compound; symmetry; case; method; result; lab value
FO6P2Y; I212121, No. 24; pH: 7; a Pourbaix diagram (r2SCAN, with tabulated energies of ions and oxides); "ΔG_pbx (pH 7, 1.23 V) 0.22 eV per atom; dissolved plus gaseous atom fraction on an O- and H-free basis (pH = 7, E = 1.23 V) 50 %; V(O-containing solid products)/V(parent) at pH 7, E = 1.23 V 0.5"; -
thallium mononitrate; R3m, No. 160; -; DFT-r2SCAN; E_f -0.6 eV per atom; TlNO3 (Pnma): formation enthalpy -243.93 kJ/mol (298 K)
BiI4KO12; Cc, No. 9; -; r2SCAN, of the electrons alone, at long wavelengths; "optical refractive index 2.049; optical birefringence 0.074"; -
Ca2LiPt2; Immm, No. 71; -; DFT-PBEsol; bulk resistivity at room temperature 8 μΩ-cm; -
SbOBr; P21; -; r2SCAN+rVV10; cell volume per atom 22 Å³/atom; -
AsGaO8P2; C2, No. 5; -; DFT-r2SCAN; calculated smallest valence-to-conduction band separation at the same k-point 4.71 eV; -
manganese(III) arsenate; I41md, No. 109; -; r2SCAN+rVV10; cell volume per atom 10 Å³/atom; MnAsO4 (P21/c): volume 11.89 Å³/atom (293 K, diffraction)
rutile tantalum(IV) oxide; -; type: anatase; the relaxation of a second structure type (r2SCAN); "change of volume to the anatase form 0.2 %; calculated change of the functional's gap to the anatase form 0.00 eV"; -
half-Heusler BiLiMg; -; -; r2SCAN+rVV10; cell volume per atom 26 Å³/atom; -
chalcopyrite manganese silicon diphosphide; -; -; r2SCAN+rVV10; cell volume per atom 19 Å³/atom; -
Cu2Ga2La; I4/mmm, No. 139; -; DFT-PBEsol; cell volume per atom 18 Å³/atom; -
Ba2S4Zr; I4/mmm, No. 139; -; r2SCAN+rVV10; static k value 37; -
Os4Sb12Y; Im-3, No. 204; -; DFT-r2SCAN; cell volume per atom 24 Å³/atom; -
FITl; C2/m, No. 12; -; DD-r2SCANH with spin-orbit coupling; DD-r2SCANH minimum direct gap minus fundamental gap 0.00 eV; -
zirconium orthogermanate; I41/amd, No. 141; temperature: 600; DFT-r2SCAN; "r2SCAN Boltzmann-transport lattice thermal conductivity κl along the best-conducting direction at 600 K 7.64 W m-1 K-1; lattice thermal conductivity along the least conductive direction at 600 K (BTE, r2SCAN) 6.50 W m-1 K-1; κL,max/κL,min at 600 K (r2SCAN, BTE) 1.18; r2SCAN-BTE orientationally averaged lattice thermal conductivity at 600 K in the isotopically pure limit 6.92 W m-1 K-1; mean relative spectral width of the phonon modes at 600 K from Boltzmann transport theory at the r²SCAN level 3.0 %; Λ50 at 600 K (phonon BTE, r2SCAN) 14.2 nm"; -
indium(II) selenide; R-3m, No. 166; -; r2SCAN+rVV10; cell volume per atom 30 Å³/atom; -